[DSH] scrutinyite-type stannic oxide, shear strain of +1.8% between the [010] and [100] directions: theoretical smallest direct gap = 4.326 eV [lab value: SnO2 (Pbcn): band gap 3.74 eV (film, optical transmission)]
[GLLB-SC] As2BaMgSr [Cmc2_1], pressure: 1 GPa: theoretical smallest direct gap = 2.296 eV
[LDA] BBiCaO4 [C2/m]: theoretical smallest direct gap = 3.453 eV
[DD-RSH-CAM] 3R-tungsten disulphide, under uniaxial strain of +1.2% in the [1-100] direction: theoretical smallest direct gap = 2.288 eV [lab value: unstrained WS2 (3R, R3m): smallest direct gap 2.06 eV (77 K, A exciton transition energy, exciton binding not added)]